Computed values

Q: What does hybrid DFT (HSE06) give for Mo substituting for W (next to 8 V and 6 W) in TaV2W3 (space group P4/mmm) (1 in 12)?
A: The density of states within about 0.4 eV of the Fermi level is 0.694 states/eV per atom.

Task: estimate the hybrid DFT (HSE06) result for Pd_{Co} in hexagonal Co3Ir3MoW (space group #187) (1 in 9) (remark: doubtful: it includes the strain energy of another functional's geometry).
Answer: substitution energy -0.42 eV

Q: What does hybrid DFT (HSE06) give for a two-dimensional structure of SiAsS?
A: The lattice constant a is 4.417 Å, the lattice constant b is 5.855 Å and the height between the outermost atoms is 2.779 Å.

Q: What does hybrid DFT (HSE06) give for monoclinic ScNa2SbTe4 (space group #10)?
A: The theoretical widest gap near the Fermi level is 1.426 eV and the theoretical gap between filled and empty levels is 1.426 eV.

Q: What does DFT-PBEsol give for the (10-10) face of rhombohedral Cu5Rh (space group #155) (3.8 Å film)?
A: The work function is 4.70 eV.

Q: What does vdW-DF2 give for h-InYO3?
A: The energy of formation is -2.90 eV per atom.

Task: estimate the DFT (r2SCAN) result for monoclinic Pb3Sn9Au2Ni6 (space group #6).
Answer: density 9.843 g/cm³, mean distance to the nearest neighbour 2.661 Å, lattice constant a 7.512 Å, lattice constant b 4.310 Å, lattice constant c 12.93 Å and β of the conventional cell 100.9 °

Q: What does r2SCAN+SOC give for Ga substituting for B (9-fold site) in HfNb2B4 (space group Immm) (1 in 20)?
A: The substitution energy is 2.38 eV.

Q: What does AM05 give for As_{Si} in trigonal Mg2SiO4 (space group #164) (1 in 6) (remark: doubtful: it includes the strain energy of another functional's geometry)?
A: The substitution energy is 6.26 eV.

Task: estimate the DFT-PBEsol result for rhombohedral CoLa2 (space group #166).
Answer: lattice constant a 4.049 Å, lattice constant c 17.47 Å, density 6.765 g/cm³, mean distance to the nearest neighbour 2.734 Å and mean distance from Co to its 6 nearest neighbours 2.734 Å

Q: What does hybrid DFT (HSE06) give for a (010) film of TaIr2 (about 12 Å thick, with Au for the outermost Ir)?
A: The theoretical band gap is 0.00 eV.

Task: estimate the hybrid DFT (HSE06) result for Au substituting for Ir (next to 12 Ir) in CrIr7 (space group Fm-3m) (1 in 28) (remark: doubtful).
Answer: net spin moment of the cell 8.224 μB

Task: estimate the SOGGA result for Ta_{Hf} in rhombohedral HfBa4O6 (space group #167) (1 in 4).
Answer: net spin moment of the cell 1 μB and largest spin moment on one atom 0.093 μB

Task: estimate the r2SCAN+D3(BJ) result for the (010) surface of Ti6TaIn5 (space group Cmmm) (13.1 Å film).
Answer: density of states within about 0.2 eV of the Fermi level 1.005 states/eV per atom

Task: estimate the PET-MAD-S 1.6 (machine-learned potential) result for the (10-11) face of rhombohedral Cu7Nb6 (space group #166) (12.6 Å film).
Answer: surface energy 2.37 J/m²

Task: estimate the r2SCAN+rVV10 result for Sn substituting for Bi in a sheet of MgBi2Te4 (1 in 8) (remark: doubtful: it includes the strain energy of another functional's geometry).
Answer: substitution energy 0.33 eV

Q: What does r2SCAN+rVV10 give for the (11-20) face of rhombohedral Cu2Ni3Ru2 (space group #166) (6.5 Å film)?
A: The theoretical band gap is 0.00 eV.

Q: What does PET-OMAD-S (machine-learned potential) give for monoclinic Pb2SnSr3Ba3Ge3 (space group #5)?
A: The volume is 33.8 Å³ per atom.

Q: What does SCAN give for neutral V_{Tl} in orthorhombic PdTl2ClBr3 (space group #38) (28-atom cell)?
A: The theoretical widest gap near the Fermi level is 1.178 eV and the theoretical gap between filled and empty levels is 0.000 eV.

Task: estimate the B1WC result for neutral V_{In} (site 1 of 4) in triclinic In4P3Sb (space group #1) (32-atom cell) (remark: doubtful: a hybrid seldom loses a moment, so this one has probably kept a false state from its start).
Answer: theoretical widest gap near the Fermi level 0.213 eV, theoretical gap between filled and empty levels 0.000 eV, net spin moment of the cell 0.000 μB and largest spin moment on one atom 0.000 μB

Q: What does hybrid DFT (HSE06) give for the (010) surface of Na2TlAs (space group P21/m) (6.8 Å film)?
A: The surface energy is 0.35 J/m².

Task: estimate the DFT (r2SCAN) result for monoclinic VLuO4 (space group #13).
Answer: theoretical smallest direct gap 2.288 eV
Measurements on VLuO4 (I41/amd) find a band gap of 3.79 eV (normal-incidence reflectance maximum).

Task: estimate the DFT (r2SCAN) result for a neutral Co-on-Ru antisite in TaNbRu4Co2 (space group P4/mmm) (32-atom cell, from the pure elements).
Answer: defect formation energy 0.34 eV

Task: estimate the DFT-PBEsol result for the (101) surface of La5Cu4Zn (space group P4/mmm) (14.1 Å film).
Answer: work function 3.33 eV

Task: estimate the PET-OMAD-S (machine-learned potential) result for orthorhombic InCaClBr2 (space group #63) (remark: without LO-TO splitting).
Answer: top optical phonon 241 cm⁻¹

Q: What does hybrid DFT (HSE06) give for monoclinic ZrCu2S3 (space group #12)?
A: The volume is 19.2 Å³ per atom.

Q: What does hybrid DFT (HSE06) give for CsLiCd3O4 (space group Cm)?
A: The theoretical widest gap near the Fermi level is 2.280 eV and the theoretical gap between filled and empty levels is 2.280 eV.

Task: estimate the hybrid DFT (HSE06) result for tetragonal Nb5HfB4 (space group #83).
Answer: theoretical band gap 0.00 eV

Task: estimate the HISS result for neutral Au_{i} in orthorhombic AuPd3Ca (space group #74) (30-atom cell).
Answer: density of states within about 0.4 eV of the Fermi level 0.264 states/eV per atom

Task: estimate the PET-OMat-S (machine-learned potential) result for orthorhombic Nb12TaSb3 (space group #47).
Answer: bulk modulus 158 GPa

Task: estimate the hybrid DFT (HSE06) result for monoclinic MnCaF6 (space group #12).
Answer: largest spin moment on one atom 2.644 μB

Task: estimate the rVV10 result for neutral Te_{i} in monoclinic TaZr3Se7Te (space group #8) (36-atom cell).
Answer: density of states within about 0.4 eV of the Fermi level 0.313 states/eV per atom